DFT-PBEsol gives FePt3Ni12 [P4/mmm] (at 8 GPa) a cell volume per atom of 11 Å³/atom. DFT-HSE06 predicts that CsNa2PSe4 [I-42m, no. 121] has a cell volume per atom of 32 Å³/atom. DFT-HSE06 gives Mg2CdHgTe4 [I-4] a cell volume per atom of 34 Å³/atom. r2SCAN+rVV10 predicts that Co3Ir [Pm-3m, no. 221] has a cell volume per atom of 12 Å³/atom. r2SCAN+D3(BJ) predicts that AlC2Ti3 MAX phase (-2% biaxial strain in the (11-20) plane) has a cell volume per atom of 12 Å³/atom. DFT-PBEsol predicts that AuBiCuSn2 [P3m1, no. 156] has a cell volume per atom of 23 Å³/atom. MACE-MPA-0+D3(BJ) (machine-learned potential) predicts that CH3Cl3Sn [Pnma] has a cell volume per atom of 21 Å³/atom. When CH3Cl3Sn (Pnma) is measured, the volume is 20.38 Å³/atom (293 K, diffraction). OFR2 predicts that ordered In0.25Ga0.25Al0.5Sb [P222, no. 16] has a cell volume per atom of 24 Å³/atom.